| Crystal | Symmetry | System | Functional | Lattice contribution to the c-axis thermal conductivity at 300 K from Boltzmann transport theory at the r2SCAN level [W/(m K)] | expt. |
|---|---|---|---|---|---|
| YVO4 | I41/amd | temperature: 300 | DFT (r2SCAN) | 11.56 | thermal conductivity 12.1 W/(m K) (along c, 295 K, quasi-one-dimensional flash method) |
| Mg2AsN3 | Cmc21, No. 36 | temperature: 300, grain: 40 | DFT (r2SCAN) | 49.04 | - |
| copper zinc gallium selenide (CuZnGaSe3) | Cm, No. 8 | temperature: 300 | r²SCAN+rVV10 | 8.54 | - |
| calcium gallium telluride (CaGa2Te4) | I422, No. 97 | temperature: 300 | DFT (r2SCAN) | 1.94 | - |
| Zn2GeSe4 | I-4, No. 82 | temperature: 300, grain: 20 | DFT (r2SCAN) | 6.45 | - |
| Al4SiC4 | P63mc, No. 186 | temperature: 300, grain: 1 | DFT (r2SCAN) | 20.23 | - |
| Zn4Se3S | I-42m, No. 121 | temperature: 300 | r²SCAN+rVV10 | 17.55 | - |
| Lu2CdO4 | Pnma | temperature: 300 | DFT (r2SCAN) | 0.92 | - |